Simulation summary

Within GFN1-xTB (tight binding), WC-type zirconium monosulfide ((10-10) in-plane biaxial strain of -1%) is found to have a lowest zone-center optical phonon frequency (negative if imaginary) of 181.4 cm-1.

Within GW (G0W0@HSE06), AuNCO (space group Cmcm, no. 63) is found to have a theoretical E_g^dir of 2.715 eV.

Within PBEsol, Ta2Si3C4Ge (space group I-4m2, no. 119) ((110) in-plane biaxial strain of -4.5%) is found to have a mean atomic volume of 13.0 Å³/atom.

Cd6STe5 (space group P-3m1, no. 164) was studied in r2SCAN (remark: without LO-TO splitting), where its maximum zone-center phonon frequency (no LO-TO splitting) equals 188 cm-1.

Within SevenNet-0+D3(BJ) (machine-learned potential), RbK4AgSb2 (space group R-3m) is found to have a bulk modulus of 17 GPa.

Within WC, WMoN (space group P4/nmm, no. 129) (same cell size and shape as VMoN) is found to have a N(E) within ~0.2 eV of E_F of 0.468 states/eV per atom.

RbYSe2 (space group R-3m) was studied in r2SCAN, where its mean atomic volume equals 30.7 Å³/atom.

Within r2SCAN, NiAgCu3 (space group Imm2) (+3% biaxial strain in the (001) plane) is found to have an a of 2.785 angstrom, a lattice constant b of 3.400 angstrom, a unit-cell edge length c of 13.37 angstrom, a crystallographic density D_x of 9.369 g/cc, an average nearest-neighbor distance of 2.490 angstrom and a minimum first-shell distance around Ag of 2.665 angstrom.

Within r²SCANh, Zr3TiS8 (space group R-3m) is found to have a theoretical E_g^dir of 1.341 eV.

Within LDA, Cu2PS4 (space group I-42m, no. 121) (remark: doubtful: it includes the strain energy of another functional's geometry) is found to have a ΔE_f of -0.34 eV per atom.

CdPdAu6 (space group I4/mmm, no. 139) (at a pressure of 2 GPa) was studied in LDA (remark: doubtful), where its N(E) within ~0.2 eV of E_F equals 0.283 states/eV per atom.

When FeRh2Sn (I4/mmm) is measured, a = 4.15, c = 6.912 Å (tetragonally distorted Heusler, 293 K). FeRh2Sn (space group I4/mmm, no. 139) was studied in r2SCAN, where its a equals 4.134 angstrom, its unit-cell edge length c equals 6.991 angstrom, its crystallographic density D_x equals 10.57 g/cc, its average nearest-neighbor distance equals 2.707 angstrom and its average bond length from Sn to its 12 closest atoms equals 2.779 angstrom.

Al4AsS3 (space group I4/mmm) (+1.2% uniaxial strain along [001]) was studied in CHGNet 0.3.0 (machine-learned potential), where its lowest zone-center optical phonon frequency (negative if imaginary) equals -285.1 cm-1.

Within LDA, Sc2SbBi (space group P63/mmc, no. 194) is found to have a N(E) within ~0.2 eV of E_F of 0.235 states/eV per atom.

Zr3Mn3Co3SiGe2 (space group Imm2, no. 44) was studied in r²SCAN-L (remark: doubtful: it includes the strain energy of another functional's geometry), where its energy of mixing ΔE_mix (reference states: ZrMnCoGe and ZrMnCoSi, both in space group F-43m) equals 0.121 meV atom⁻¹.

Sn2GeSiO8 (space group C2/m, no. 12) was studied in DD-r²SCANH, where its theoretical E_g^dir equals 4.753 eV.

In the lab, unstrained PtCu3 (ordered L1_2, Pm-3m) shows a band gap of 0 eV (metallic, no gap). Within r²SCAN+rVV10, PtCu3 (space group Pm-3m) (+1% uniaxial strain along [110]) is found to have a theoretical E_g of 0.00 eV.

YPtAg (space group Cmcm, no. 63) was studied in r²SCAN+rVV10, where its ΔE_f equals -0.87 eV per atom.

Within PBEsol, KAuH3 (space group I4/mmm, no. 139) is found to have a ΔE_f of -0.22 eV per atom.

VWRhAu (space group Pmmm, no. 47) was studied in r2SCAN, where its bulk modulus equals 259 GPa.

SrScAgSe3 (space group Cmcm, no. 63) was studied in MACE-MPA-0+D3(BJ) (machine-learned potential), where its ΔE_f equals -1.46 eV per atom.

Within PBEsol, MoIr2Ga (space group P4/mmm, no. 123) is found to have a bulk modulus of 285 GPa.

SrMg2H6 (space group P4/mmm, no. 123) was studied in N12 (remark: without LO-TO splitting), where its maximum zone-center phonon frequency (no LO-TO splitting) equals 1807 cm-1.

Ba3SrCaO5 (space group Cm, no. 8) was studied in HSEsol+SOC, where its mean atomic volume equals 18.3 Å³/atom.

ordered Mg0.5Zn0.5Se (space group P-4m2, no. 115) was studied in LDA, where its mean atomic volume equals 24.0 Å³/atom.

Experimentally, unstrained Rb2TeI6 (P4/mnc) has an optical gap of 1.43 eV (optical). Within HSE06, cubic vacancy-ordered double perovskite rubidium hexaiodotellurate(IV) (same cell size and shape as Cs2TeI6) is found to have a theoretical E_g of 2.07 eV.

AuZrPO5 (space group C2/c, no. 15) was studied in PBEsol, where its average electron effective mass equals 0.76 m0.

Within PET-MAD-S 1.6 (machine-learned potential), RbAgAlF6 (space group C2) is found to have a mean atomic volume of 17.2 Å³/atom.

WTe3Se8 (space group R-3m, no. 166) (at a pressure of 3 GPa) was studied in r²SCAN+rVV10, where its a equals 7.779 angstrom, its unit-cell edge length c equals 17.25 angstrom, its crystallographic density D_x equals 6.604 g/cc, its average nearest-neighbor distance equals 2.628 angstrom, its minimum first-shell distance around Te equals 2.781 angstrom and its d_max from Te to its first coordination shell equals 2.782 angstrom.

Within rigid-ion Morse (force field), BaMgO2 (space group P3121, no. 152) is found to have a ΔE (vs. P4/nmm phase) of 67.40 meV atom⁻¹.

Nb4InC2O (space group P-6m2, no. 187) was studied in PBEsol, where its lowest zone-center optical phonon frequency (negative if imaginary) equals 62.38 cm-1, its e-ph resistivity at 300 K (I ∥ ab) equals 26.32 micro-ohm cm, its c-axis ρ_e-ph at 300 K equals 148.9 micro-ohm cm, its electron-phonon coupling constant λ equals 0.678 and its electron mean free path at 300 K equals 3.815 nm.

Within WC, MgCd3S2Se2 (space group R3m, no. 160) is found to have a mean atomic volume of 20.5 Å³/atom.